First-principles data

Task: estimate the PET-OMAD-S (machine-learned potential) result for β-Nb2N [P-31m].
Answer: average volume per atom 13.2 Å3/atom

Q: What does PBEsol give for CsAgF2 [P4/mmm]?
A: The reciprocal of the direction-averaged inverse hole effective mass is 1.745 mₑ.

Q: What does PBEsol give for orthorhombic CdAgPO$_{4}$ [Cmcm, orthorhombic]?
A: The m$_{e}$* is 0.35 mₑ.

Task: estimate the PET-OMAD-S (machine-learned potential) result for ScInO3 [P63/mmc].
Answer: average volume per atom 12.7 Å3/atom

Task: estimate the GLLB-SC result for zinc-blende ZnSe (-1% axial strain in the [111] direction).
Answer: calculated energy band gap 2.32 eV
Measurements on unstrained ZnSe (F-43m) find a band gap of 2.58 eV (298 K, direct).

Q: What does SevenNet-0 (machine-learned potential) give for FeB-type HfSi [Pnma, orthorhombic] (-0.5% axial strain in the [100] direction)?
A: The average volume per atom is 17.2 Å3/atom.
When unstrained HfSi (Pnma) is measured, the volume is 16.97 Å³/atom (diffraction).

Q: What does r2SCAN0 give for monoclinic ordered PbSe$_{0.6}$Te$_{0.4}$ [C2/m, monoclinic] ((0001) plane strained biaxially by -1.6%)?
A: The calculated min. direct gap is 1.620 eV.

Q: What does PBE give for LiLaP2O7 [I-4m2] (on the lattice of LiLaSb2O7)?
A: The calculated energy band gap is 0.00 eV.

Q: What does LAK give for rhombohedral ordered Sn$_{0.25}$Ge$_{0.75}$ [R3m, rhombohedral] ((0001) plane strained biaxially by +1%)?
A: The near-Fermi-level density of states (DOS, window half-width ≈ 0.2 eV) is 0.026 states/eV per atom.

Task: estimate the PBE result for monoclinic Sc$_{2}$AlN$_{3}$ [C2/m, monoclinic].
Answer: average distance from the Al site to its 6 nearest neighbors 2.161 Å

Task: estimate the SevenNet-0 (machine-learned potential) result for Be12Cr [I4/mmm].
Answer: average volume per atom 8.2 Å3/atom

Task: estimate the LDA result for tetragonal ordered GaSb$_{0.5}$As$_{0.5}$ [P$\bar{4}$m2, tetragonal] ((100) plane strained biaxially by -3%).
Answer: calculated energy band gap 0.00 eV
Experimentally, unstrained GaSb0.5As0.5 (alloy, F-43m) has a band gap of 0.81 eV.

Q: What does PBEsol give for orthorhombic CaZn$_{4}$Cu [Cmmm, orthorhombic] ((001) plane strained biaxially by -0.75%)?
A: The distance from Ca to its farthest first-shell neighbor is 3.339 Å and the (001) out-of-plane strain is 0.410 %.

Q: What does PET-OMAD-S (machine-learned potential) give for Ba2SrTi3O9 [P4mm] (+1.2% biaxial strain in the (001) plane)?
A: The average volume per atom is 12.5 Å3/atom.

Task: estimate the PET-OMat-S (machine-learned potential) result for Ba10P5ClBr4 [R-3m].
Answer: lowest q = 0 optical phonon frequency ν$_{opt}$ (minus sign if imaginary) 14.68 cm^-1

Q: What does r²SCAN give for orthorhombic CuMgPI [Pmm2, orthorhombic] (at 1 gigapascals)?
A: The calculated energy band gap is 0.00 eV.